Simulation summary

[DFT-r2SCAN] trigonal ordered WS₀.₇₅Se₁.₂₅ (P3m1), -2.4% biaxial strain parallel to (0001): calculated E_g^dir = 1.138 eV
[DFT-r2SCAN] rhombohedral Sn₃PO₄F₃ (R3): calculated E_g^dir = 4.330 eV [expt.: band gap 4.31 eV (powder, 295 K, diffuse reflectance)]
[DFT-HSE06] monoclinic CaCdZnS₃ (Cm): calculated E_g^dir = 3.003 eV
[DFT (LDA)] cubic LiHfPtTl (F4̄3m): calculated E_g^dir = 1.802 eV
[WC] tetragonal Na₂CdSnS₄ (I4̄): calculated E_g^dir = 1.894 eV
[HISS+SOC] rhombohedral Ga₅Al₂PAs₆ (R3m): calculated E_g^dir = 2.121 eV, orientationally averaged effective hole mass (harmonic average) = 0.193 m0
[GW (G₀W₀@r²SCAN)] stannite Ag₂ZnSnS₄: calculated E_g^dir = 1.357 eV
[DFT-HSE06] cubic Cd₆HfO₈ (Fm3̄m): calculated E_g^dir = 1.557 eV
[DFT-PBEsol] orthorhombic Na₂AuAs (Cmcm): calculated E_g^dir = 0.280 eV
[DFT-HSE06] Li3NbO4 (I4/mmm), at 1.5 GPa: calculated E_g^dir = 2.692 eV
[DFT (LDA)] monoclinic TeSe₂ (C2/m), ε_biax = -4.5% in the (100) plane, all other strains zero: calculated E_g^dir = 0.676 eV
[DFT-HSE06] NaInSiO4 (I-4): calculated E_g^dir = 4.897 eV
[WC] tetragonal KNa₂BN₂ (I4/mmm): calculated E_g^dir = 2.300 eV
[AM05] tetragonal CuAl₃P₂Se₂ (P4̄m2), +2% biaxial strain parallel to (001): calculated E_g^dir = 0.931 eV
[DFT-HSE06] trigonal ordered Mg₀.₅Hg₀.₅Te (P3m1), constrained to the CdHgTe₂ lattice: calculated E_g^dir = 0.940 eV
[DFT-HSE06] RbCd2BO3Br2 (R32): calculated E_g^dir = 4.667 eV
[DFT-PBEsol] triclinic In₂Ga₄NP₄As (P1), +0.5% biaxial strain parallel to (100): calculated E_g^dir = 0.186 eV
[DFT-PBEsol] trigonal CaCd₂O₃ (P3̄m1): calculated E_g^dir = 0.893 eV
[HISS] rhombohedral La₂Sc₂InN₅ (R3m): calculated E_g^dir = 1.883 eV
[DFT-HSE06] monoclinic BaHBrCl (Pm), -1% biaxial strain parallel to (001): calculated E_g^dir = 6.405 eV
[DFT-HSE06] CaS (P63/mmc): calculated E_g^dir = 3.948 eV [expt.: CaS (NaCl type, Fm-3m): smallest direct gap 5.34 eV (single crystal, 2 K, direct gap at X point)]
[WC] antifluorite K₂O: calculated E_g^dir = 2.377 eV
[GFN1-xTB (tight binding)] trigonal CGe₃Si₈ (P3m1) (remark: doubtful: the gap is so narrow that the bands may be crossed or inverted): calculated E_g^dir = 0.163 eV
[vdW-DF3-opt1] rhombohedral Ag₂TlBiCl₆ (R3), +3% biaxial strain parallel to (0001): calculated E_g^dir = 2.596 eV